Ge₂SSe, two-dimensional structure, +1% uniaxial strain along the shortest lattice vector / HSE06 / VBM depth below vacuum 4.62 eV
HgZnSSe (R3m) / PBE / C44 17.93 GPa / Poisson's ratio (Voigt–Reuss–Hill average) 0.332 / polycrystalline P-wave velocity 3.603 km/s / S-wave velocity of the polycrystalline material 1.806 km/s / elastic-constant Debye temperature TD 205.2 K
Ge₃Si (P6̄m2, #187), +2% uniaxial deformation along [11̄00] / SCAN / average volume per atom 22.4 Å3/atom
NZr (P6₃/mmc, #194) / optB88-vdW / electronic density of states near the Fermi level (within about 0.2 eV) 0.265 states/eV per atom
tetragonal TlInTe2 (I4/mcm) / PBEsol (remark: without LO-TO splitting) / highest-frequency Γ mode without LO–TO splitting 184 cm^-1
γ-N₅P₃ (Imm2, #44), 4 GPa / PBEsol / computed VBM–CBM gap 2.60 eV; vs observed: N5P3 (amorphous): optical gap 5.1 eV (film, approximate value)
GaIn₃SSe₃ (P3m1, #156), -4.5% (0001) biaxial strain, out-of-plane dimension fixed / PBE+D3(BJ) / lowest optical phonon frequency at Γ (imaginary shown as negative) 22.51 cm^-1
Al₇GaN₈ (P3m1, #156), 1.5 GPa / PBE / electron band mass 0.31 m_e
Bi₂Se₃Te₃Y₂ (Cm, #8) / PBE0@PBE / computed VBM–CBM gap 2.05 eV
LiNb₂O₄ (Fd3̄m, #227) / LDA / electronic density of states near the Fermi level (within about 0.4 eV) 0.416 states/eV per atom
Ba₂FeHgS₄ (P4/mmm, #123), +1% (110) biaxial strain, out-of-plane dimension fixed / HSEsol / computed VBM–CBM gap 0.00 eV
BiO₆RuSc₂ (R3, #146), 5 GPa / PET-OMat-S (machine-learned potential) / average volume per atom 12.4 Å3/atom
BaO₆Pb₂Sr (P4/mmm, #123) / PBE / heat of formation -1.56 eV atom⁻¹
Ge₃Ni₃PtSi (Pm, #6), -0.8% uniaxial deformation along [001] / PBEsol / electronic density of states near the Fermi level (within about 0.2 eV) 0.305 states/eV per atom / strain energy per atom 0.397 meV atom⁻¹ / uniaxial stress (tension positive) -1.135 GPa
Bi₂ClO₄Y (P4/mmm, #123) / r²SCAN / average volume per atom 16.7 Å3/atom; vs observed: volume 16.46 Å³/atom (diffraction)
GeZrO3 (Amm2), at 1.5 GPa / MACE-MPA-0 (machine-learned potential) / average volume per atom 14.6 Å3/atom
GaGe₂SbTe₅ (P3m1, #156), P3m1-type order, 10% pairs of dissimilar atoms / rVV10 / relative energy vs. the P3m1 ordering with 20% heteroatomic pairs 6.294 meV atom⁻¹
zinc-blende GaSb (F-43m), +1.6% biaxial strain in the (110) plane / MACE-MPA-0+D3(BJ) (machine-learned potential) / lowest optical phonon frequency at Γ (imaginary shown as negative) 201.9 cm^-1
CdI2-type Te₂V / r2SCAN+rVV10 / magnetization M 0.43 μ_B/atom
2H-MoTe₂ (P6₃/mmc, #194), +2.4% uniaxial deformation along [11̄00] / rVV10 / lowest optical phonon frequency at Γ (imaginary shown as negative) 22.15 cm^-1
Ti2AgIn (P4mm), -1% uniaxial strain along [100] / LDA / average volume per atom 17.1 Å3/atom
As₃Ga₇InP₅ (Cm, #8) / PBE / electron band mass 0.06 m_e
C₂NbSi (P6₃mc, #186) / PBE / heat of formation 0.10 eV atom⁻¹
In2AsSb (P-4m2) / LDA (remark: without LO-TO splitting) / highest-frequency Γ mode without LO–TO splitting 206 cm^-1